Computed values

According to G0W0 from r2SCAN, SnSb4As3 (R3m) (start: r²SCAN) has a hot-electron lifetime at 2 eV (G0W0) of 15.1 fs, a G₀W₀ IMFP for 2 eV electrons of 11.7 nm, a G0W0 hole lifetime at 2 eV of 10.2 fs, an inelastic scattering length of holes at 2 eV in the G0W0 approximation of 5.9 nm and a G₀W₀ IMFP for 5 eV electrons of 1.8 nm.
At the r2SCAN, from the optical spectrum level, InCa2TeO6 (P21/c) shows a ħω_p (Drude) of 2.31 eV.
At the r2SCAN, from the optical spectrum level, Ba3AgBi4O12 (Im-3) shows a ħω_p (Drude) of 3.86 eV.
According to HSEsol, CaNaBrCl4 (Pnma) (remark: without LO-TO splitting) has a highest-frequency Γ mode without LO–TO splitting of 302 cm-1.
According to Boltzmann equation in r2SCAN, Ac2Si2O7 (P21/c) (temperature: 300) has a mean relative phonon linewidth at 300 K (BTE, r2SCAN) of 1.70 % and a ratio of coherence conductivity κc to total lattice thermal conductivity κL at 300 K (BTE with the r2SCAN functional) of 9.91 %.
At the r2SCAN+U level, K5Ni2O4F (I4/mmm) shows a volume per atom of 19.5 Å³ per atom.
At the G0W0 from r2SCAN level, Ba2BiCdO6 (R-3) shows a Fermi-level band narrowing in r2SCAN-based single-shot GW of -1 %, a G0W0 occupied bandwidth (r2SCAN starting point) of 5.17 eV and a quasiparticle residue ZF at the Fermi surface in G₀W₀ starting from r2SCAN of 0.53.
At the Boltzmann equation in r2SCAN+U level, BaNiO3 (P63cm) (temperature: 300) shows a r2SCAN+U BTE lattice thermal conductivity κ_lat at 300 K, averaged over x, y and z of 14.95 W/m-K, a lattice thermal conductivity κl along the lowest-conductivity direction, calculated with r²SCAN+U at 300 K of 2.66 W/m-K, a ratio of the largest to the smallest principal lattice thermal conductivity at 300 K in r2SCAN with a Hubbard U correction of 14.8, a mean relative phonon linewidth at 300 K (r2SCAN+U) of 1.4 % and a relative contribution of phonon coherences to the lattice thermal conductivity at 300 K (BTE, r2SCAN+U) of 4.75 %.
At the DFT (r2SCAN) level, Au3GdO6 (R-3) shows a crystallographic density Dx of 10.69 g/cm^3 and a cohesive energy per atom of 4.15 eV/atom.
According to r2SCAN+U, manganese niobate (Pbcn) has a volume per atom of 11.8 Å³ per atom. Experimentally, MnNb2O6 (Pbcn) has a volume of 11.73 Å³/atom (diffraction).
At the DFT (r2SCAN) level, Mg3Cs4Br4Cl6 (Cmce) shows a crystallographic density Dx of 3.45 g/cm^3, an energy above the convex hull of competing phases of 5 meV per atom and a cohesive energy per atom of 3.37 eV/atom.
At the DFT (r2SCAN) level, a (211)-oriented cubic perovskite NbBaO3 surface shows a work function φ of 2.55 eV.
According to DFT (r2SCAN), orthorhombic perovskite zinc metagermanate has a crystallographic density Dx of 6.67 g/cm^3, an energy above the convex hull of competing phases of 100 meV per atom and a cohesive energy per atom of 4.45 eV/atom.
At the an index that was given by hand level, ScYNa2S4 (R-3m) (gap: HSE06, wavelength: 193, period: 100, width: 30, height: 150) (remark: with an index that was given by hand) shows a wire-grid ER (193 nm) of 62.4 dB, a TM transmittance of the wire grid at 193 nm of 28 %, a film RI at 193 nm of 2.22 and an imaginary refractive index k of the film at 193 nm of 1.17.
According to Boltzmann equation in r2SCAN, orthorhombic MgCsH3 (temperature: 300) has an average lattice thermal conductivity at 300 K from the Boltzmann transport equation with r2SCAN of 2.40 W/m-K, a r2SCAN phonon thermal conductivity κph in the direction of poorest heat conduction at 300 K of 1.99 W/m-K, a κph anisotropy (most conductive over least conductive direction) at T = 300 K in r2SCAN of 1.5, a mode-averaged phonon linewidth normalized by frequency at 300 K with the r2SCAN meta-GGA of 3.1 % and a ratio of coherence conductivity κc to total lattice thermal conductivity κL at 300 K (BTE with the r2SCAN functional) of 8.00 %.
At the r2SCAN+rVV10 level, zinc-blende cadmium selenide shows a volume per atom of 28.4 Å³ per atom. When CdSe (P63mc) is measured, the volume is 28.05 Å³/atom (diffraction).
At the DFT (r2SCAN) level, a (302)-oriented Fe2Mn2PS3 surface (Amm2) shows a γ_surf of 0.65 J/m².
According to AMSET without the carriers' screening of phonons (r2SCAN's bands fitted to HSE06's, with spin-orbit coupling), Sc2TeS2 (Immm) (temperature: 300, bands: hse06, carriers: electrons, doping: 19) has an AMSET thermopower at n = 10¹⁹ cm⁻³ and T = 300 K of -237 μV K⁻¹, an n-type PF_max at 300 K calculated with AMSET of 5.4 μW/(cm K²), a peak n-type thermoelectric power factor S²σ at 300 K along the most favorable axis, from AMSET of 6.8 μW/(cm K²), an n-type power factor anisotropy at 300 K (AMSET, best-axis peak over worst-axis value at the same doping) of 2.0 and a maximum figure of merit zT under electron doping at 300 K using an assumed lattice thermal conductivity of 0.14.
According to Boltzmann transport in two models of scattering (r2SCAN's bands fitted to HSE06's, with spin-orbit coupling), SnHgCuAgTe4 (I-4) has a two-signed Seebeck coefficient S (T = 300 K) of -155 μV K⁻¹.
At the DFT (r2SCAN) level, a (102)-oriented Cu2YSi2 surface (I4/mmm) shows a γ_surf of 1.59 J/m².
At the hybrid DFT (HSE06) level, SnGaCuTe4 (I-4) shows a volume per atom of 31.8 Å³ per atom.
At the first-order quasi-harmonic phonons in HSE06 (with r2SCAN's k-mesh correction) level, CaAs2O6 (P-31m) shows a highest directional linear thermal expansivity at T = 300 K calculated with HSE06 of 8.9 ppm/°C.
At the DD-RSH-CAM with spin-orbit coupling level, Ga4ZnSe5 (P-3m1) shows a calculated bandgap difference (lowest direct − fundamental, DD-RSH-CAM) of 0.00 eV.
According to hybrid DFT (HSE06), YMgCN3 (R3m) has a calculated Eg of 4.13 eV.
At the hybrid DFT (HSE06) level, GaS (R-3m) shows a calculated smallest direct band-gap energy Eg,dir of 2.58 eV and a calculated band gap with SOC of 2.41 eV. Measurements on GaS (3-layer polytype, R-3m) find a band gap of 2.55 eV (film, room-temperature photoluminescence).
At the r2SCAN+rVV10 level, Sc3BO6 (Cmc21) shows a crystallographic density Dx of 4.01 g/cm^3, an energy above the convex hull of competing phases of 47 meV per atom and a cohesive energy per atom of 7.18 eV/atom.
According to hybrid DFT (HSE06), Al2GeO5 (Pnnm) has a calculated smallest direct band-gap energy Eg,dir of 5.74 eV, a crystallographic density Dx of 3.80 g/cm^3 and an energy above the convex hull of competing phases of 9 meV per atom.
According to r2SCAN+U, Fe17O25 (C2/m) has a crystallographic density Dx of 4.32 g/cm^3 and an energy above the convex hull of competing phases of 60 meV per atom.
According to DFT (r2SCAN), NiNa2F4 (Pbam) has a shear modulus of 31 GPa and a tensile modulus of 81 GPa.
According to DFT (r2SCAN), Be6B (R-3) has a crystallographic density Dx of 2.01 g/cm^3, an energy above the convex hull of competing phases of 299 meV per atom, a cohesive energy per atom of 3.86 eV/atom and a DOS at EF of 0.18 per eV per atom.
According to DFT (r2SCAN), SiB2 (P6/mmm) has a crystallographic density Dx of 3.08 g/cm^3, an energy above the convex hull of competing phases of 686 meV per atom, a cohesive energy per atom of 5.04 eV/atom and a DOS at EF of 0.17 per eV per atom.
According to HSE06+D3, InBS2 (I4/mcm) has a magnetization M of 0.00 μB per atom.